Computed values

Q: What does r²SCAN+D3(BJ)-ATM give for anticotunnite Li2S?
A: The volume per atom is 14.0 Å^3/atom.
Experimentally, Li2S (Fm-3m) has a volume of 15.62 Å³/atom (diffraction).

Task: estimate the DFT-PBEsol result for MgCuSi (space group P4/nmm).
Answer: volume per atom 15.5 Å^3/atom

Task: estimate the DFT-PBEsol result for BaZnOS (space group P6_3mc).
Answer: volume per atom 20.8 Å^3/atom
In the lab, BaZnOS (Cmcm) shows a volume of 19.47 Å³/atom (240 K, diffraction).

Task: estimate the PET-OMat-S (machine-learned potential) result for LiTiPtTl (space group F-43m).
Answer: volume per atom 16.6 Å^3/atom

Q: What does DFT (LDA) give for CaLaAuGa (space group F-43m)?
A: The volume per atom is 23.7 Å^3/atom.

Task: estimate the MACE-MPA-0 (machine-learned potential) result for BaPdAgZn (space group R3m).
Answer: volume per atom 25.6 Å^3/atom

Task: estimate the r²SCAN+SOC result for Au3Zn2Al (space group Cmmm) (P = 10 GPa).
Answer: volume per atom 14.7 Å^3/atom

Task: estimate the r²SCAN+rVV10 result for CaZr2TeO8 (space group Cmmm) (-3% biaxial strain in the (001) plane).
Answer: volume per atom 12.2 Å^3/atom